PBEsol run on YPd2AlGa2 (P-3m1, trigonal) (remark: without LO-TO splitting) finished: highest Γ-point phonon frequency = 274 cm^-1
r2SCAN run on Zr2VFe3 (R-3m, rhombohedral), 16 GPa (remark: doubtful) finished: relative change in volume ΔV/V0 = -10.10 %
PBEsol run on ZrTiVSi6 (Cm, monoclinic) finished: mass per unit volume = 4.653 g/cm³, nearest-neighbor distance averaged over all atoms = 2.584 Å, lattice constant a = 4.528 Å, unit cell dimension b = 8.381 Å, lattice parameter c = 6.896 Å, conventional unit-cell parameter β = 102.0 deg
PBEsol run on NaTiPoTe (R-3m, rhombohedral) finished: calculated Eg = 0.00 eV
PBEsol run on RuCuBi2O6 (R3, rhombohedral), 4 GPa (remark: not the ground state; without LO-TO splitting) finished: highest Γ-point phonon frequency = 601 cm^-1
PBEsol run on Sc3GaPb (Pm-3m, cubic) finished: bulk modulus B = 59 GPa
r²SCAN+D3(BJ) run on HfP2O6F2 (P-3m1, trigonal) finished: volume per atom = 13.5 A^3/atom
LDA run on Ti6Ga2C (P4/mmm) finished: density of states within about 0.2 eV of the Fermi energy = 1.080 states/eV per atom
optB88-vdW run on GeBi2Te4 (R-3m, rhombohedral) (remark: doubtful: it includes the strain energy of another functional's geometry) finished: formation enthalpy = -0.19 eV atom⁻¹; vs experiment: formation enthalpy -149.8 kJ/mol (powder, 298 K, EMF of concentration cells)
r2SCAN run on Ti5Ge (Cmmm, orthorhombic), at the lattice parameters of Ti5Sn finished: lowest zone-center optical phonon frequency (negative if imaginary) = 136.6 cm^-1
PBEsol run on KLiO (P4/nmm, tetragonal) (remark: doubtful) finished: mh* (harmonic average over directions) = 1.981 m0
HSE06 run on Cu2InGaS4 (I-4, tetragonal), at the lattice parameters of Cu2InGaSe4 finished: calculated lowest direct bandgap = 2.692 eV
PBEsol run on Hg3Zn2Te5 (I-4m2), +2.4% uniaxial strain along [001], other dimensions held finished: lowest zone-center optical phonon frequency (negative if imaginary) = 21.36 cm^-1
r²SCAN+D3(BJ)-ATM run on RbPtO6Br (P312, trigonal) finished: static relative permittivity = 7.8
r²SCAN+D3(BJ) run on Zr2Se3Te (P3m1, trigonal) finished: volume per atom = 26.8 A^3/atom
PBEsol run on Mg2Cd3ZnS6 (P-4m2) finished: bulk modulus B = 62 GPa
SevenNet-0 (machine-learned potential) run on β-Co2As2O7, 10 GPa finished: lowest zone-center optical phonon frequency (negative if imaginary) = -113.7 cm^-1
PBEsol+DMFT run on Mo2AuC (P63/mmc, hexagonal) finished: maximum long-time d-shell magnetic moment in the paramagnetic phase = 0.132 μB, maximum short-time (τ = 0) d-shell moment = 1.762 μB, mass enhancement m*/m = 1.099
LDA run on MgBe2F6 (P-31m, trigonal) finished: effective mass of electrons = 0.59 m0
r²SCAN+rVV10 run on Ti2Sn2PtS10 (P-3m1), on the lattice of Zr2Sn2PtS10 finished: calculated Eg = 0.46 eV
HSE06 run on SrPdAuSi2 (I-4m2, tetragonal), uniaxial [110] strain of +2.4% (remark: without LO-TO splitting) finished: highest Γ-point phonon frequency = 339 cm^-1
r²SCAN+rVV10 run on CaZnOS (P63mc, hexagonal) finished: formation enthalpy = -2.15 eV atom⁻¹
PBEsol run on ZnHgTi2O6 (R3, rhombohedral) finished: volume per atom = 11.1 A^3/atom
PBEsol run on Fr2CsH3 (I4/mmm, tetragonal) finished: mh* (harmonic average over directions) = 0.527 m0, polycrystalline shear modulus in the Voigt-Reuss-Hill approximation = 7.55 GPa, modulus of elasticity (Hill average) = 18.07 GPa, elastic constant C11 = 19.40 GPa, elastic constant C12 = 8.67 GPa